HSE06 run on L12 TaIr3 (Pm-3m), (311) surface, 4.7 Å film finished: calculated electronic band gap = 0.00 eV
r2SCAN run on KNaPtTe2 (Cmc21), Sb substituting for Te (7-fold site), 1 in 12 finished: net spin magnetic moment per cell = 1 μ_B, highest spin magnetic moment among all atomic sites = 0.248 μ_B
HSE06 run on Ga2AlP2As (P1), neutral phosphorus monovacancy (VP) (site 4 of 4), 24-atom cell, chemical potentials of the pure elements (remark: doubtful: it includes the strain energy of another functional's geometry) finished: ΔEf = 3.65 eV
r2SCAN run on CuIn2Sb2(0 0 1) surface (P21/c), 8.4 Å slab finished: workfunction = 4.15 eV
r2SCAN run on Hf2WTiO8 (C2) (remark: doubtful: the cell's symmetry or starting geometry may have kept it from a lower structure) finished: a-axis length = 5.560 Å, length of lattice vector b = 10.15 Å, c = 5.555 Å
r2SCAN run on Ba5Sr2(11-20) surface (R-3m), 3.4 Å slab finished: workfunction = 2.27 eV
r2SCAN run on PbZrO3(1 1 0) surface (P21/c), 8.7 Å slab finished: specific surface energy = 0.86 J m-2
r2SCAN run on La3ZnO6 (Cmc21), neutral lanthanum monovacancy (VLa) (site 1 of 2), cell size N_atoms = 40 finished: mean outward NN displacement Δr around the defect = 0.440 Å, maximum atomic displacement in the host lattice = 1.182 Å
r2SCAN+rVV10 run on Mg7AgSi4 (P-1), dopants on nearby sites (remark: doubtful: it includes the strain energy of another functional's geometry) finished: defect–defect interaction energy (negative if attractive) = 0.095 eV
HSE06 run on InGa2Sb3(0 1 0) surface (Cmc21), 11.4 Å slab finished: specific surface energy = 0.40 J m-2
HSE06 run on Ta6Nb5 (C2/m) finished: mean density of states in a window of roughly ±0.4 eV centred on EF = 1.122 states/eV per atom
r2SCAN run on beta-TaNO, substitutional rhenium on the tantalum site (ReTa), 1 in every 8 substituted finished: net spin magnetic moment per cell = 1.999 μ_B
LDA run on Mg5In (C2/m) (remark: doubtful) finished: mean density of states in a window of roughly ±0.4 eV centred on EF = 0.399 states/eV per atom
r2SCAN run on Bi2Se3 (R-3c), Sn substituting for Bi, 1 in 12 finished: a-axis length = 7.386 Å, c = 19.79 Å, mean dopant–neighbour distance over the 6 closest atoms = 2.856 Å, volume change per atom = -0.970 %
HSE06 run on Pb2O3, (001)-oriented slab, film thickness ~9 Å finished: electron affinity (EA) = 4.05 eV
HSE06@PBE run on MgZn2O3 (P-3m1) finished: calculated largest energy gap near the Fermi level = 3.746 eV, calculated energy separation between the highest filled and lowest empty states = 3.746 eV; vs expt.: MgZn2O3 (alloy, P63mc): band gap = 3.99 eV (film, optical transmission)